## wurtzite ZnO (P63mc), +3% uniaxial strain along [0001]
PBEsol results
computed direct band gap: 0.618 eV
experimental value: unstrained ZnO (P63mc): band gap 3.4 eV

## HfNbO₄ (Pc)
SevenNet-l3i5 (machine-learned potential) results
mean atomic volume: 12 A^3/atom

## Ge₅C (P6̄2m), ε_biax = -1% in the (0001) plane
PET-MAD-S 1.6 (machine-learned potential) results
E_strain: 2.579 meV per atom
average in-plane stress (σ_xx + σ_yy)/2 (tensile > 0): -2.272 GPa

## InNbP₂Cl₂ (P2/m)
PBE+D3(BJ) results
average Cl-site bond length (2 nearest neighbors): 2.513 Å

## SnSi₂O₆ (C2), ε_[100] = +1%, uniaxial
PBE results
computed VBM–CBM gap: 3.2 eV

## zinc-blende NbN
LDA results
average DOS within approximately ±0.2 eV of the Fermi level: 0.648 states/eV per atom
Fermi-surface average of v_F: 3.848 10⁵ m/s
E − E_WZ: 44.66 meV per atom

## Ba2CaOsO6 (Fm-3m)
revPBE results
mean atomic volume: 15 A^3/atom
experimental value: volume 14.60 Å³/atom (diffraction)

## SnPb5Si2 (P3m1)
PET-OMat-S (machine-learned potential) results
ΔE_f: 0.3 eV/atom

## Zr₂SiPb (Pmn2₁)
PBE+rVV10L results
ΔE_f: -0.4 eV/atom

## La₆AlSb (P4/mmm)
PBEsol results
average DOS within approximately ±0.2 eV of the Fermi level: 1.319 states/eV per atom

## Zr₁₀AlPb₆Sn (P3̄1m), +2.25% [112̄0] uniaxial strain, lateral dimensions fixed
MACE-MPA-0 (machine-learned potential) results
E_strain: 6.869 meV per atom
uniaxial stress (tension positive): 4.103 GPa

## MoSeS (P3̄m1), ε_[112̄0] = -0.5%, uniaxial
r2SCAN+D3(BJ) results
E_strain: 0.340 meV per atom
uniaxial stress (tension positive): -1.000 GPa

## Y₄PSe₃ (Pm3̄m), constrained to the Y₄PS₃ lattice
r²SCAN results
remark: doubtful
average DOS within approximately ±0.2 eV of the Fermi level: 0.343 states/eV per atom

## In₃Ga₃As₄Sb₂ (P3m1)
PET-OMat-S (machine-learned potential) results
softest optical mode frequency at q = 0 (negative if unstable): 26.23 cm^-1

## W3Mo2 (Fmmm), +1% biaxial strain in the (001) plane
PBEsol results
distance from tungsten to the furthest atom in its first coordination sphere: 2.752 Å
strain component in the direction normal to (001): -0.840 %

## SnSi₇ (Pm), ε_biax = +1.5% in the (100) plane
PET-OMat-S (machine-learned potential) results
mean atomic volume: 23 A^3/atom